Simulation summary

GGA-PBE predicts that the (110) zinc-blende ZnSe surface (4.0 Å thick film) has an E_vac − E_CBM of 3.0 eV. In experiments on it, the electron affinity is 4.12 eV ((110) face, photoemission ionisation energy minus band gap).

GGA-PBE predicts that the (001) orthorhombic LuLaO3 surface (8.7 Å thick film) has an E_vac − E_CBM of 2.0 eV.

PBE0@PBE predicts that the (11-20) surface of wurtzite AlP (P63mc) (15.5 Å film) has an E_vac − E_CBM of 3.2 eV.

LDA gives the (001) CaRb2H4 surface (I4/mmm, tetragonal) (7.3 Å thick film) an E_vac − E_CBM of 1.5 eV.

LDA gives the (11-20) Hg2STe surface (R3m, rhombohedral) (4.4 Å thick film) an E_vac − E_CBM of 4.3 eV.

r2SCAN+D3(BJ) gives a free-standing 2D crystal of TiZnAs2S8 (C2, monoclinic) (2-layer) an E_vac − E_CBM of 5.5 eV.

GGA-PBE gives a sheet of Ga2SSe (remark: doubtful) an E_vac − E_CBM of 4.2 eV.

PBE+D3(BJ) predicts that the (0001) corundum-type In2O3 surface (4.9 Å thick film) has an E_vac − E_CBM of 4.3 eV. Measurements on In2O3 (Ia-3) find an electron affinity of 4.3 eV.

GGA-PBE predicts that the (100) face of TiO2(B) (C2/m, monoclinic) (11.8 Å thick film) has an E_vac − E_CBM of 4.7 eV. When TiO2 (phase not stated) is measured, the electron affinity is 4.1 eV.

GGA-PBE predicts that the (010) TiZnO3 surface (Pna21, orthorhombic) (7.6 Å thick film) has an E_vac − E_CBM of 4.1 eV.

GGA-PBEsol predicts that a neutral S-on-Mo antisite in a sheet of MoS2 (under -2.4% of biaxial strain in its plane, 36-atom cell) has an E_vac − E_CBM of 5.1 eV.

GGA-PBE gives the (110) surface of orthorhombic tridymite (SiO2) (C2221) (4.4 Å film) an E_vac − E_CBM of 2.6 eV. Experimentally, SiO2 (amorphous) has an electron affinity of 0.9 eV (298 K).

r2SCAN+D3(BJ) predicts that a free-standing 2D crystal of HfSSe (P21/m, monoclinic) (2-layer) has an E_vac − E_CBM of 5.0 eV.

GGA-PBEsol gives the (11-20) AlScO3 surface (R3c, rhombohedral) (5.1 Å thick film) an E_vac − E_CBM of 2.8 eV.

LDA gives a free-standing 2D crystal of MoSSe (P-3m1, trigonal) (2-layer) an E_vac − E_CBM of 4.0 eV.

GGA-PBE predicts that the (10-10) surface of wurtzite CuCl (P63mc) (9.9 Å film) (remark: doubtful: the cells may differ in a second way, such as a distortion that only some of them made, so their differences needn't come from the stated change) has an E_vac − E_CBM of 4.2 eV.

LDA predicts that a sheet of SnGeSe2 (Pmc21) (3 layers) (remark: doubtful) has an E_vac − E_CBM of 4.6 eV.

BLYP gives a thin film exposing the (10-10) face of BN (≈9-Å-thick layer) an E_vac − E_CBM of 2.2 eV.

GGA-PBE predicts that the (11-20) surface of Hg2SeTe (R3m) (11.2 Å film) has an E_vac − E_CBM of 4.6 eV.

GGA-PBE predicts that the (010) In4P2AsSb surface (Cm, monoclinic) (6.4 Å thick film) has an E_vac − E_CBM of 4.4 eV.

GGA-PBE predicts that the (11-20) Zn2SSe surface (P3m1, trigonal) (5.8 Å thick film) has an E_vac − E_CBM of 3.4 eV.

GGA-PBE gives a free-standing 2D crystal of Sc2SeTeS (remark: doubtful) an E_vac − E_CBM of 5.1 eV.

PBE+D3(BJ) predicts that a sheet of Bi2Sb2Se3Te3 (Cm) (2 layers) (remark: doubtful) has an E_vac − E_CBM of 5.2 eV.

GGA-PBEsol predicts that the (010) face of scotlandite (PbSO3) (5.3 Å thick film) has an E_vac − E_CBM of 2.9 eV.